SrIn₂Se₄ [Pnma, #62] was studied in r²SCAN+rVV10, where its rigidity modulus equals 27 GPa and its elastic modulus equals 72 GPa.
Within SCAN, silver metaantimonate (AgSbO₃) [Cmcm, #63] is found to have a calculated direct band gap of 0.56 eV and a calculated band gap including spin-orbit coupling of 0.38 eV. In experiments on AgSbO3 (Fd-3m), the optical gap is 2.3 eV (at room temperature, by spectroscopic ellipsometry, on a polished pressed pellet). In experiments on AgSbO3 (phase not stated), the band gap is 2.4 eV.
Within r²SCAN+rVV10, the (011) surface of CuInHfS4 [Imma] is found to have a surface energy of 0.68 J/m².
CsGaPo₂ [I4/mcm, #140] (elements: metals) was studied in DFT-r2SCAN, where its formation energy E_f of the most favorable swap defect between two different elements equals 3.07 eV.